Simulation summary

With r2SCAN meta-GGA, we obtain for Cu2ZnSiS4 [Pmn2_1] ((001)-plane biaxial strain: -0.75%) a unit-cell edge length a of 7.257 angstrom, a unit-cell edge length b of 6.362 angstrom, a cell length c of 6.142 angstrom, a density of 4.085 g/cm^3, a nearest-neighbor distance averaged over all atoms of 2.194 angstrom and a smallest first-neighbour distance of copper of 2.266 angstrom. Experimentally, Cu2ZnSiS4 (Pmn21) has a = 7.437, b = 6.4, c = 6.139 Å (296 K, diffraction, on the paper's own axes). Experimentally, unstrained Cu2ZnSiS4 (orthorhombic, Pmn21) has a density of 3.964 g/cm³ (calculated from X-ray cell).
With CHGNet 0.3.0 (machine-learned potential), we obtain for HgMoO4 (mercury molybdenum oxide) [C2/c] a V/N of 15 Å^3/atom. As measured, it has a volume of 13.58 Å³/atom (diffraction).
Calculations on intermetallic PtFe2Pd [P4/mmm] with mBEEF yield a net magnetization of 1.8 μB/atom.
With WC, we obtain for AlIn5SbAs5 [P1] (remark: doubtful: it includes the strain energy of another functional's geometry) a mixing enthalpy with respect to Cm In6SbAs5 and Cm Al6SbAs5 of 4.345 meV/atom.
With r2SCAN meta-GGA, we obtain for rock salt TiC (uniaxial strain ∥ [001]: +1.5%) a density of 4.863 g/cm^3, a nearest-neighbor distance averaged over all atoms of 2.157 angstrom, a smallest first-neighbour distance of carbon of 2.157 angstrom, a distance from carbon to the furthest atom in its first coordination sphere of 2.196 angstrom and an average transverse strain of -0.298 %. In the lab, unstrained TiC (Fm-3m) shows a density of 4.8 g/cm³.
With r2SCAN+rVV10, we obtain for CaRhPtO6 (calcium rhodium platinum oxide) [P312] a DOS near EF (about ±0.2 eV) of 0.211 states/eV per atom, an electron spin polarization in an energy window around EF of -85.35 % and a largest local spin magnetic moment μ_spin of 0.976 μB.
With r2SCAN+D3(BJ)-ATM, we obtain for Mg4Hg2Te3S3 [P1] a V/N of 28 Å^3/atom.
Calculations on Mg3Zn4O7 [R3m] (+3% biaxial strain in the (0001) plane) with optB88-vdW yield a calculated band gap of 1.3 eV.